DFT results

r2SCAN predicts that GaNb [Cmcm] (-1% biaxial strain in the (010) plane) has a distance from niobium to the furthest atom in its first coordination sphere of 3.151 angstrom and a strain perpendicular to the (010) plane of 0.708 %.
r2SCAN predicts that As2EuMg2 [P-3m1] (-1% biaxial strain in the (0001) plane) has a cell volume per atom of 23.9 Å3/atom.
HSE06 gives CsH2O3PS [Cm] a calculated density of 2.957 g cm⁻³, a mean nearest-neighbour distance of 1.542 angstrom, an a-axis length of 6.789 angstrom, a cell length b of 6.507 angstrom, a lattice parameter c of 6.473 angstrom and a conventional unit cell angle β of 105.0 deg.
SevenNet-0 (machine-learned potential) predicts that Ag2O4PbZn [I-4] (remark: without LO-TO splitting) has a maximum zone-center phonon frequency (no LO-TO splitting) of 489 cm⁻¹.
PBEsol predicts that FH2MgRb [P4/mmm] (+1.5% uniaxial strain along [110]) has an E_strain of 0.613 meV/atom and a uniaxial normal stress (compression negative) of 1.193 GPa.
r2SCAN gives AlAs2Ga5P4 [P3m1] (+1% uniaxial strain along [11-20]) (remark: without LO-TO splitting) a maximum zone-center phonon frequency (no LO-TO splitting) of 461 cm⁻¹.
PET-OMAD-S (machine-learned potential) gives Br2Cl2Cs2Zn [I4/mmm] a softest optical mode frequency at q = 0 (negative if unstable) of -61.71 cm⁻¹.
RPA@r2SCAN gives Ir2TaV [I-4m2] an E_form of -0.53 eV/atom.
GAM predicts that Cs2O3Pb2 [R-3m] (remark: doubtful) has a mean clamped-ion dielectric constant of 4.515 and a n∞ (orientational average) of 2.125.
AM05 predicts that Ag3P2Pt3Y2 [Fmm2] has an E_form of -0.64 eV/atom.
MS-PBEl predicts that AuSbSn [P3m1] (at 6 GPa) has a cell volume per atom of 22.9 Å3/atom.
AM05 gives GeSn [P3m1] (+1.5% biaxial strain in the (11-20) plane) a softest optical mode frequency at q = 0 (negative if unstable) of 35.83 cm⁻¹.
r2SCAN gives HfNTi2 [Cmmm] an E_form of -1.13 eV/atom.
PBEsol predicts that AgAlO4Si [I-4] has a K0 of 79 GPa.
PBEsol+SOC predicts that B2CoO4 [C2/c] (remark: not the ground state) has a total magnetic moment per atom of 0.43 Bohr magnetons per atom.
LDA predicts that C2CdMgN4 [R-3m] (1 + 1 superlattice) has a cell volume per atom of 11.6 Å3/atom.
SevenNet-0 (machine-learned potential) gives Al3Ga2Mg3Pd [P-62m] an E_form of -0.32 eV/atom.
PBEsol predicts that AlGaNP [Cc] has a shear modulus (VRH average) of 69.59 GPa, a polycrystalline Young's modulus (Hill) of 176.5 GPa, a VRH Poisson's ratio of 0.268, a Vickers hardness (empirical model) of 10.51 GPa and a vL (polycrystal) of 7.465 km/s.
rev-vdW-DF2 predicts that MoTa2W4 [R-3m] has an E_form of -0.12 eV/atom.
HSE06 gives Au3Cu3Hf3TiZr2 [Cmm2] an E_form of -0.34 eV/atom.
r2SCAN gives Sc2VC2 [C2/c] a density of states within about 0.2 eV of the Fermi energy of 0.473 states/eV per atom.
r2SCAN+rVV10 gives h-BN [P63/mmc] (+1.2% biaxial strain in the (0001) plane) (remark: without LO-TO splitting) a maximum zone-center phonon frequency (no LO-TO splitting) of 1297 cm⁻¹. In the lab, unstrained BN (hexagonal layered (h-BN), P63/mmc) shows a highest zone-centre phonon of 1365 cm⁻¹ (powder, Raman spectroscopy).
PBEsol gives C4VMo7 [P3m1] an E_form of -0.20 eV/atom.
optB86b-vdW gives Ca2FeO3 [Immm] (remark: doubtful) a maximum spin magnetic moment on a single atom of 2.125 μ_B.
SevenNet-0 (machine-learned potential) gives AsF6Rh [R-3] a cell volume per atom of 13.8 Å3/atom.
PET-MAD-S 1.6 (machine-learned potential) predicts that Li4P2Sr [R-3m] (remark: without LO-TO splitting) has a maximum zone-center phonon frequency (no LO-TO splitting) of 441 cm⁻¹.
PET-OMat-S (machine-learned potential) predicts that Mo2Ta2W [I4mm] has a K0 of 238 GPa.
PET-OMat-S (machine-learned potential) gives GaPtTa [P63/mmc] (remark: without LO-TO splitting) a maximum zone-center phonon frequency (no LO-TO splitting) of 221 cm⁻¹.
Stillinger-Weber (force field) gives CdHg5S2Se4 [P1] a cell volume per atom of 27.0 Å3/atom.
LDA gives KCuCdS2 [Cmme] an E_form of -0.77 eV/atom.
PBEsol gives Cl4Cs2InTl [P2/m] (on the lattice of Cs2TlInBr4) (remark: without LO-TO splitting) a maximum zone-center phonon frequency (no LO-TO splitting) of 122 cm⁻¹.
r2SCAN predicts that Cs2Li3At5 [C2/m] (+3.6% biaxial strain in the (100) plane) has a cell volume per atom of 44.4 Å3/atom.